Computed values

Within PET-OMAD-S (machine-learned potential), Cs2HgClBr3 [Immm] (+0.5% biaxial strain in the (100) plane) is found to have a strain-induced change in total energy of 0.197 meV/atom and a ⟨σ_∥⟩ (tension positive) of 0.168 GPa.

Within EAM (force field), hexagonal TiNiCuAl [P-6m2] is found to have a C44 of 19.17 GPa, a ν_VRH of 0.372, a longitudinal wave speed c_L in a polycrystal of 4.439 km s⁻¹, an aggregate shear-wave velocity V_S of 2.005 km s⁻¹ and a Debye temperature from elastic constants of 272.1 K.

Within MEAM (force field), A15 V3Pt (-0.75% uniaxial strain along [110]) is found to have a volume per atom of 14.0 Å³/atom. Measurements on unstrained V3Pt (Pm-3n) find a volume of 13.89 Å³/atom (diffraction).

tetragonal ScAgTe2 [P-42_1m] was studied in r²SCAN, where its heat of formation equals -0.93 eV atom⁻¹.

Within GAM, triclinic ZnCdAs2P2 [P1] is found to have a maximum zone-centre phonon frequency ω_max of the modelled cell of 377.6 cm^-1.

cubic K2HfTeO6 [Fm-3m] was studied in r²SCAN, where its static dielectric constant κ equals 15.8.

CaLaPd6Au4 [Immm] was studied in GGA-PBEsol, where its density ρ equals 11.87 g/cm³, its ⟨d_NN⟩ equals 2.770 Å, its unit-cell parameter a equals 5.396 Å, its lattice constant b equals 8.906 Å, its unit-cell parameter c equals 9.348 Å and its average Ca-site bond length (18 nearest neighbors) equals 3.365 Å.

rhombohedral Ca2Cu3Sb [R-3m] was studied in r²SCAN, where its density ρ equals 5.654 g/cm³, its ⟨d_NN⟩ equals 2.865 Å, its unit-cell parameter a equals 5.385 Å, its unit-cell parameter c equals 13.77 Å and its average Cu-site bond length (12 nearest neighbors) equals 2.967 Å.

Within HSE, trigonal Sc2InGaO6 [P-3m1] is found to have a volume per atom of 12.2 Å³/atom.

Within r²SCAN, YNbGa [P4/nmm] (on the lattice of YNbSi) is found to have a ⟨d_NN⟩ of 2.841 Å and an average Ga-site bond length (9 nearest neighbors) of 2.893 Å.

tetragonal YAgS2 [P-42_1m] was studied in GGA-PBEsol (remark: without LO-TO splitting), where its highest optical phonon frequency at Γ equals 324 cm^-1.

Within GGA-PBEsol, orthorhombic Pd2B [Pnnm] (-2.4% biaxial strain in the (100) plane) (remark: without LO-TO splitting) is found to have a highest optical phonon frequency at Γ of 618 cm^-1.

Within GGA-PBEsol, Sc5InAlN7 [R3m] is found to have an average electron effective mass of 0.37 m_e.

Zn3CdO2SeS [P1] was studied in mTASK, where its average electron effective mass equals 0.19 m_e.

Within r²SCAN+D4, trigonal RaAlO6I [P312] is found to have a lowest optical-branch frequency at the BZ center (negative for an imaginary mode) of 81.38 cm^-1, a ⟨ε_∞⟩ of 3.117, a n_∞ (orientational average) of 1.766 and a signed birefringence (n_ε − n_ω) of -0.047.

Within optB88-vdW, Hf3SeS5 [R3] (remark: without LO-TO splitting) is found to have a highest optical phonon frequency at Γ of 322 cm^-1.